DFT results

Calculations on Lu2ScAlO6 in I4/m (at 3 GPa) with r2SCAN yield a volume of 11 Å³/atom.
With PBEsol, we obtain for rutile TiO$_2$ an elastic constant C13 of 162.1 GPa, an elastic constant C33 of 500.1 GPa, an elastic constant C44 of 120.0 GPa and a Poisson's ratio (Hill average) of 0.289. As measured, it has a C13 of 149 GPa (rutile, single crystal, 293 K), a C33 of 483.95 GPa (rutile, single crystal, 298 K), a C44 of 123.8 GPa (single crystal, 300 K) and a Poisson's ratio of 0.28 (rutile).
Calculations on orthorhombic W$_6$Nb in #69 with GFN1-xTB (tight binding) yield a lowest optical phonon at the zone centre (negative if imaginary) of 44.20 cm⁻¹.
With PBEsol+D3(BJ), we obtain for a 2D slab of ordered Cd$_{0.5}$Zn$_{0.5}$Br$_2$ (lattice fixed to that of CdZnCl$_4$) an ionization energy of 6.5 eV.
With PET-MAD-S 1.6 (machine-learned potential), we obtain for TaTiC2 in P-6m2 a volume of 12 Å³/atom.
With TPSS, we obtain for tetragonal ordered Ga$_{0.4}$Al$_{0.6}$Sb in #119 (at 6 GPa) a calculated smallest direct gap of 0.827 eV.
Calculations on rhombohedral ordered In$_{0.5}$Ga$_{0.5}$P$_{0.25}$As$_{0.75}$ in #160 with MACE-MPA-0 (machine-learned potential) yield a volume of 26 Å³/atom.
With MACE-MPA-0 (machine-learned potential), we obtain for trigonal ordered AlIn$_{0.5}$Ga$_{0.5}$O$_3$ in #164 a shear modulus (Hill average) of 89.24 GPa, a Young's modulus (Hill average) of 231.1 GPa, an elastic constant C11 of 288.9 GPa, an elastic constant C12 of 158.5 GPa, an elastic constant C13 of 119.0 GPa and an elastic constant C33 of 318.4 GPa.
With PBE, we obtain for wurtzite CuH (+1% (10$\bar{1}$0) biaxial strain) a volume of 8 Å³/atom. As measured, unstrained CuH (P63mc) has a volume of 8.36 Å³/atom (diffraction).
With WC, we obtain for orthorhombic ordered CrHf$_{0.5}$Zr$_{0.5}$N$_2$ in #65 (-3% (001) biaxial strain) a density of states within about 0.2 eV of the Fermi level of 0.341 states/eV per atom, a spin polarisation near the Fermi level of 8.58 % and a largest spin moment on one atom of 2.504 μB.
With Tersoff (force field), we obtain for 4H-SiC in #186 (+1.5% (0001) biaxial strain) an energy relative to the unstrained cell of 8.347 meV/atom and a mean in-plane stress, positive in tension of 8.588 GPa.
Calculations on hexagonal CoRh in #187 (+2.4% (10$\bar{1}$0) biaxial strain) with PBEsol yield a lowest optical phonon at the zone centre (negative if imaginary) of 147.1 cm⁻¹.
Calculations on rhombohedral ordered Hg$_{0.5}$Zn$_{0.5}$Se in #166 with LDA yield a density of states within about 0.2 eV of the Fermi level of 0.443 states/eV per atom and a mean Fermi velocity of 4.750 10⁵ m/s.
Calculations on CsGeBr2I in Amm2 with PBEsol (remark: without LO-TO splitting) yield a highest zone-center phonon frequency of 128 cm-1.
With LDA, we obtain for tetragonal Co$_6$FeMn in #123 a net magnetic moment of 0.6 μB/atom.
With HSE06, we obtain for monoclinic In$_2$CdSe$_2$Te$_2$ in #5 (-1.5% [100] uniaxial strain) a calculated smallest direct gap of 1.194 eV.
Calculations on orthorhombic NbTiO$_4$ in #65 with PBEsol yield a volume of 11 Å³/atom.
With PBE, we obtain for cubic Al$_3$TiN$_4$ in #221 a density of 4.328 g/cm³, a mean distance to the nearest neighbour of 2.070 Å, a lattice constant a of 4.139 Å and a mean distance from the Al site to its 6 nearest neighbours of 2.070 Å.
With PBEsol, we obtain for AuInO2 in R-3m a volume of 15 Å³/atom.
With PBE+D3(BJ), we obtain for hexagonal YPbPI2 in P-6m2, hexagonal (P = 4 GPa) a lowest optical phonon at the zone centre (negative if imaginary) of -155.4 cm⁻¹.
With MS2, we obtain for FeNi in Pm-3m a net magnetic moment of 1.8 μB/atom. In experiments on Fe0.5Ni0.5 (alloy, Fm-3m), the saturation moment per atom is 1.65 μB (magnetisation).
With PBE, we obtain for a sheet of TaTe2 (remark: without LO-TO splitting) a highest zone-center phonon frequency of 203 cm-1.
With PBEsol, we obtain for trigonal ordered In$_{0.5}$Ga$_{0.5}$P$_{0.5}$As$_{0.5}$ in #156 (-1.2% (0001) biaxial strain) a lowest optical phonon at the zone centre (negative if imaginary) of 48.57 cm⁻¹.
With r2SCAN, we obtain for a 2D slab of WSSe a mean electron effective mass of 0.31 m_e.
With GFN1-xTB (tight binding), we obtain for orthorhombic BN in #42 (-1.5% (010) biaxial strain) (remark: without LO-TO splitting) a highest zone-center phonon frequency of 1347 cm-1. Measurements on unstrained BN (hexagonal, AA' stacking, P63/mmc) find a highest zone-centre phonon of 1367 cm⁻¹ (infrared spectroscopy).
Calculations on trigonal MgGeN$_2$ in #156 with r2SCAN+rVV10 yield a volume of 12 Å³/atom.
Calculations on ilmenite-type MnGeO$_3$ with PBEsol yield a density of 5.621 g/cm³, a mean distance to the nearest neighbour of 1.919 Å, a lattice constant a of 5.010 Å, a lattice constant c of 14.31 Å and a mean distance from the Ge site to its 6 nearest neighbours of 1.917 Å. Experimentally, it has a = 5.015 Å (ilmenite, high-pressure phase). Experimentally, MnGeO3 (orthopyroxene, Pbca) has a density of 4.777 g/cm³ (calculated from lattice constants, X-ray diffraction).
Calculations on half-Heusler NiLuSb in #216 with PBE yield a density of 9.580 g/cm³, a mean distance to the nearest neighbour of 2.715 Å, a lattice constant a of 6.270 Å and a mean distance from the Lu site to its 4 nearest neighbours of 2.715 Å. Experiment gives it a = 6.219 Å (diffraction).
With PBE, we obtain for trigonal ordered Cd$_{0.25}$Hg$_{0.25}$Zn$_{0.5}$Se in #156 (remark: doubtful: it includes the strain energy of another functional's geometry) a formation energy of -0.5 eV/atom.
Calculations on orthorhombic AlGa$_4$In$_2$P$_7$ in #44 with PET-OMat-S+D3(BJ) (machine-learned potential) yield a shear modulus (Hill average) of 42.19 GPa, a Young's modulus (Hill average) of 107.0 GPa, a Poisson's ratio (Hill average) of 0.269, a Vickers hardness (empirical estimate) of 6.370 GPa, a longitudinal speed of sound in a polycrystal of 5.684 km/s and a transverse speed of sound in a polycrystal of 3.197 km/s.
Calculations on a sheet of SnPtSe4 (-1% biaxial strain in its plane) with PBEsol yield an electron affinity of 4.6 eV.
Calculations on LiF (uniaxial ε_[001] = +1.6%, ε$_⊥$ = 0) with PBEsol yield a mean distance to the nearest neighbour of 1.999 Å, a shortest distance from Li to its first shell of neighbours of 1.999 Å and a longest distance from Li to its first shell of neighbours of 2.031 Å.